DFT results

niobium tungsten titanium carbide (NbW<sub>4</sub>TiC<sub>6</sub>) (P-6m2, no. 187) / HSE06 hybrid DFT / density of states within about 0.4 eV of the Fermi level 0.302 states/eV per atom / spin polarisation near the Fermi level 17.54 % / largest spin moment on one atom 0.356 μB
Ti6Rh2Mn3Co (I4mm) / DFT (PBEsol) / density of states within about 0.4 eV of the Fermi level 0.584 states/eV per atom / shear modulus (Hill average) 85.14 GPa / Young's modulus (Hill average) 224.5 GPa / highest zone-centre vibration of the computed cell 354.7 cm⁻¹ / energy of mixing from Ti3RhCo2 and Ti3RhMn2 in the P4/mmm structure -27.00 meV/atom / Poisson's ratio (Hill average) 0.319
eta-manganese(II) nitride / HSE06 hybrid DFT / density of states within about 0.4 eV of the Fermi level 0.154 states/eV per atom / largest spin moment on one atom 3.931 μB [measured: ordered moment = 3.4 μB (for Mn, 11 K, neutron powder diffraction)]
intermetallic PtAl<sub>5</sub> (I4/mcm, no. 140) / DFT-LDA / density of states within about 0.4 eV of the Fermi level 0.246 states/eV per atom
L12 triiron aluminide / DFT (PBEsol) / density of states within about 0.4 eV of the Fermi level 0.726 states/eV per atom / spin polarisation near the Fermi level -21.42 % / highest zone-centre vibration of the computed cell 376.0 cm⁻¹ / largest spin moment on one atom 2.320 μB [measured: Fe3Al (bcc, CsCl superlattice): ordered moment = 2.14 μB (for Fe, Fe II site)]
titanium tantalum aluminum carbide (Ti<sub>2</sub>TaAlC<sub>2</sub>) (P6<sub>3</sub>mc, no. 186) / rev-vdW-DF2 / density of states within about 0.4 eV of the Fermi level 0.335 states/eV per atom
intermetallic BaCuSn<sub>3</sub> (I4mm, no. 107) / HSE06 hybrid DFT (remark: doubtful) / density of states within about 0.4 eV of the Fermi level 0.193 states/eV per atom
Ca3 La3 Pd1 Pt2 Rh3 (C2, no. 5) / DFT (PBEsol) (remark: doubtful: it relaxed to a cell whose proportions differ from the given one's by over 8%) / density of states within about 0.4 eV of the Fermi level 0.383 states/eV per atom / highest zone-centre vibration of the computed cell 196.9 cm⁻¹ / energy of mixing from CaLaRhPt and CaLaRhPd in the Amm2 structure -1.283 meV/atom
magnesium molybdenum selenide (MgMoSe<sub>4</sub>) (C2/c, no. 15), -1.5% (010) biaxial strain / DFT-LDA / density of states within about 0.4 eV of the Fermi level 0.369 states/eV per atom / energy relative to the unstrained cell 2.866 meV/atom / mean in-plane stress, positive in tension -1.266 GPa
C2 Cr1 N4 Nb4 V1 (Cm, no. 8) / r2SCAN+SOC / density of states within about 0.4 eV of the Fermi level 0.371 states/eV per atom
palladium platinum germanide (Pd<sub>5</sub>PtGe<sub>3</sub>) (Amm2, no. 38) / r2SCAN+rVV10 / density of states within about 0.4 eV of the Fermi level 0.229 states/eV per atom
intermetallic FeNi<sub>3</sub> (P4/mmm, no. 123) / r2SCAN-L (remark: not the ground state) / density of states within about 0.4 eV of the Fermi level 1.119 states/eV per atom / spin polarisation near the Fermi level -17.84 % / largest spin moment on one atom 3.050 μB [measured: FeNi3 (Cu3Au type, Pm-3m): ordered moment = 2.99 μB (for Fe, ordered state)]
Ta2Nb4Mo3W3 (Cm) / DFT (PBEsol) / density of states within about 0.4 eV of the Fermi level 0.719 states/eV per atom / shear modulus (Hill average) 84.32 GPa / Young's modulus (Hill average) 227.1 GPa / highest zone-centre vibration of the computed cell 269.4 cm⁻¹ / energy of mixing from TaNb2Mo3 and TaNb2W3 in the P2/m structure -1.353 meV/atom / Poisson's ratio (Hill average) 0.346
intermetallic AlNb<sub>2</sub>Mo<sub>3</sub> (P2/m, no. 10) / SG4 / density of states within about 0.4 eV of the Fermi level 0.833 states/eV per atom
S3 Te1 Zr4 (Pmm2, no. 25) / HSE06 hybrid DFT / density of states within about 0.4 eV of the Fermi level 0.346 states/eV per atom / shear modulus (Hill average) 81.01 GPa / Young's modulus (Hill average) 201.0 GPa / highest zone-centre vibration of the computed cell 351.3 cm⁻¹ / Poisson's ratio (Hill average) 0.241 / longitudinal speed of sound in a polycrystal 6.074 km/s
SnGeSi8C2 (Cm) / r2SCAN meta-GGA / density of states within about 0.4 eV of the Fermi level 0.144 states/eV per atom / highest zone-centre vibration of the computed cell 733.1 cm⁻¹ / energy of mixing from GeSi4C and SnSi4C in the P3m1 structure 9.713 meV/atom
Al1 As1 Ga1 N1 (Pmn2<sub>1</sub>, no. 31) / optB88-vdW / density of states within about 0.4 eV of the Fermi level 0.058 states/eV per atom
intermetallic Fe<sub>3</sub>GaZn<sub>2</sub> (P6/mmm, no. 191), lattice parameters set to Fe<sub>3</sub>GaSn<sub>2</sub> values / BEEF-vdW / density of states within about 0.4 eV of the Fermi level 1.076 states/eV per atom / largest spin moment on one atom 2.459 μB
Cu4 O3 S1 (I-42m, no. 121) / r2SCAN meta-GGA / density of states within about 0.4 eV of the Fermi level 0.505 states/eV per atom / highest zone-centre vibration of the computed cell 520.0 cm⁻¹ / energy of mixing from CuO and CuS in the P42/mmc structure 74.44 meV/atom
Al6AsPS4 (C2/m), on the lattice of Sc6AsPS4 / r2SCAN+SOC / density of states within about 0.4 eV of the Fermi level 0.278 states/eV per atom
intermetallic Ti<sub>3</sub>RhMnCo (I4/mmm, no. 139) / PBEsol+SOC / density of states within about 0.4 eV of the Fermi level 0.768 states/eV per atom / largest spin moment on one atom 0.592 μB / largest orbital moment on one atom, in size 0.024 μB
intermetallic VPd<sub>2</sub>Cu (I4/mmm, no. 139) / HSE06 hybrid DFT / density of states within about 0.4 eV of the Fermi level 0.252 states/eV per atom / largest spin moment on one atom 2.123 μB
YNi2Ge2 (Fmmm) / DFT (PBEsol) / density of states within about 0.4 eV of the Fermi level 0.689 states/eV per atom / highest zone-centre vibration of the computed cell 270.8 cm⁻¹
TaTiB4 (Pmmm), 1 + 1 superlattice / r2SCAN meta-GGA / density of states within about 0.4 eV of the Fermi level 0.232 states/eV per atom / Drude plasma energy (mean over directions) 7.066 eV / resistivity times mean free path, ρλ (mean over directions) 8.603 10⁻¹⁶ Ω m²